{"formula": "orthorhombic AlO₃Y (010) surface", "xc": "r²SCAN", "remark": "on (010), nearest to O and Y", "energy of H2's fragments side by side in r2SCAN [eV]": -0.48}
{"formula": "BiS₂", "sg": "C2/m", "case": "Zr_Bi center", "xc": "the study of a defect (r2SCAN+rVV10, against HSE06's band edges)", "defect's formation energy in mid-gap, under the growth that favours it [eV]": 1.26}
{"formula": "Al₂Ti₅", "sg": "C2/m", "xc": "r²SCAN", "shear modulus [GPa]": 63, "Young's modulus [GPa]": 158}
{"formula": "Cd₂SSe₂Zn", "sg": "Cmc2₁", "case": "V_Se⁰ center", "xc": "r2SCAN+rVV10", "change of the net moment by a vacancy [μB]": 0.00}
{"formula": "InSbTe₃", "sg": "R3m", "xc": "r2SCAN+rVV10", "shear modulus [GPa]": 10.9, "Young's modulus [GPa]": 29.3}
{"formula": "CCaO₃", "sg": "P1̄", "xc": "DD-RSH-CAM", "calculated excess of the least direct gap over the band gap by DD-RSH-CAM [eV]": 0.20}
{"formula": "Al₅CoMn (112) surface", "sg": "P4/mmm", "xc": "r²SCAN", "work function [eV]": 4.5}
{"formula": "Hf3Cu4Si2", "sg": "P-62m", "case": "interstitial S", "xc": "r²SCAN", "binding energy of one added S atom [eV]": -0.72, "volume that one added S atom takes up [Å³]": 20.2, "change of the cell's net moment with one S atom added [μB]": 0.00}
{"formula": "Cu₂MgSnTe₄", "sg": "I4̄2m", "xc": "HSE06", "calculated least direct gap [eV]": 0.91}
{"formula": "Li₂O₇W₂ (001) surface", "sg": "P1̄", "xc": "the study of adsorption in HSE06 (starting from r2SCAN's structures)", "adsorption energy of OH by HSE06 [eV]": 2.57}
{"formula": "SrAgP", "sg": "P63/mmc", "case": "(10-12) surface", "xc": "the study of adsorption in HSE06 (starting from r2SCAN's structures)", "adsorption energy of O by HSE06 [eV]": -0.21, "adsorption energy of S by HSE06 [eV]": -1.06, "adsorption energy of O less that of S by HSE06 [eV]": 0.85}
{"formula": "orthorhombic perovskite CaO₃V", "xc": "r²SCAN", "volume [Å³/atom]": 11}
{"formula": "Bi₁₀Ca₂O₁₇", "sg": "P1", "case": "Sc_Ca center", "xc": "the study of a defect in DD-RSH-CAM (with r2SCAN+rVV10's lattice and size correction)", "defect's donor level by DD-RSH-CAM, below the conduction-band bottom [eV]": 0.86, "defect's acceptor level by DD-RSH-CAM, above the valence-band top [eV]": 3.46, "defect's deepest level by DD-RSH-CAM, from the nearer band edge [eV]": 0.86}
{"formula": "As₄BeSn₂Zn", "sg": "I4̄", "xc": "HSEsol", "energy of formation [eV/atom]": -0.2}
{"formula": "beta-CoCsO₂", "xc": "r2SCAN+U", "net moment [μB/atom]": 0.0}
{"formula": "Ba₁₂CuO₂₈Ru₃", "sg": "P1", "xc": "HSE06", "calculated least direct gap [eV]": 0.44}
{"formula": "ottemannite S₃Sn₂", "xc": "evGW0", "calculated band gap [eV]": 1.6, "experiment": "band gap 1.15 eV (powder, optical measurement)"}
{"formula": "Cr₂K₂O₈Pb (0001) surface", "sg": "R3̄m", "xc": "r2SCAN+rVV10", "semilocal electron affinity [eV]": 2.33, "semilocal ionisation energy [eV]": 4.98}
{"formula": "Ir₃O₁₀Sr₄", "sg": "P2₁/c", "xc": "r²SCAN", "remark": "the magnetic order is undecided", "largest atomic moment [μB]": 0.20, "magnetisation [T]": 0.05, "size of the spin polarisation at Fermi level [%]": 92, "lead of parallel spins over the best other order [meV per magnetic atom]": 2}
{"formula": "HoAgSeS", "sg": "P3m1", "xc": "r2SCAN+rVV10", "remark": "4f moments left out", "net moment [μB/atom]": 0.0}
{"formula": "Hg₂Sr", "sg": "P6/mmm", "xc": "r2SCAN+rVV10", "volume [Å³/atom]": 28, "experiment": "volume 27.13 Å³/atom (diffraction)"}
{"formula": "Se₂Ta₅", "sg": "I4/mmm", "xc": "vdW-DF3-opt2", "barrier to sliding [meV/Å²]": 8.33, "barrier to sliding, at the harder gap if there are two [meV/Å²]": 8.33}
{"formula": "AlIrY (112) surface", "sg": "Pnma", "xc": "r²SCAN", "work function [eV]": 3.7}
{"formula": "BaNi2Ge2", "sg": "I4/mmm", "case": "(001) surface, no spin", "xc": "r²SCAN", "work function [eV]": 1.3}
{"formula": "Sc2Zn3Ge", "sg": "Pmc21", "case": "(011) surface", "xc": "RPBE", "adsorption energy of whole N2 in RPBE [eV]": -0.77}
{"formula": "MgPd6Sn", "sg": "P4/mmm", "xc": "r²SCAN", "shear modulus [GPa]": 42, "Young's modulus [GPa]": 116}
{"formula": "HfSnO4", "sg": "P2/c", "xc": "r²SCAN", "electronic permittivity by r2SCAN": 4.22}
{"formula": "Hf₂N₄Zr", "sg": "C2/m", "xc": "r²SCAN", "volume [Å³/atom]": 13}
{"formula": "Ca₂F₂O₂", "sg": "C2/m", "xc": "r²SCAN", "volume [Å³/atom]": 13}
{"formula": "N₆Zn", "sg": "P2₁/c", "case": "Ge_N center", "xc": "the study of a defect (r2SCAN+rVV10, against HSE06's band edges)", "defect's formation energy in mid-gap, under the growth that favours it [eV]": 3.55}
{"formula": "Ag₅La₆Pt", "sg": "Cmmm", "xc": "r²SCAN", "energy of formation [eV/atom]": -0.4}
{"formula": "Al₂Ca₄O₁₁Si₂", "sg": "C2", "xc": "r²SCAN", "energy of formation [eV/atom]": -3.3}